First-principles data

Cu3AgCl4 (I-42m); DFT-LDA (remark: doubtful: it includes the strain energy of another functional's geometry); formation enthalpy -0.46 eV/atom
TlCl2Br (Cm); SCAN+rVV10 (remark: doubtful); directionally averaged hole effective mass (harmonic mean) 2.783 mₑ
trigonal BaSi2 (P-3m1), +1.2% uniaxial strain along [0001]; WC; mean atomic volume 24.8 Å³ per atom; vs observed: unstrained BaSi2 (P-3m1): volume 25.20 Å³/atom (diffraction)
RbKAu4P2 (I-4); r2SCAN meta-GGA; directionally averaged hole effective mass (harmonic mean) 0.284 mₑ
NbSnS2Se2 (P-6m2); HSE06+D3(BJ) (remark: without LO-TO splitting); maximum zone-center phonon frequency (no LO-TO splitting) 384 1/cm
Cu5Bi (C2/m); PET-MAD-S 1.6 (machine-learned potential); bulk modulus B0 97 GPa
Ga6ScAlO12 (R-3); DFT-LDA; directionally averaged hole effective mass (harmonic mean) 2.324 mₑ
BaScCuTe3 (Cmcm); DFT (PBEsol); bulk modulus B0 44 GPa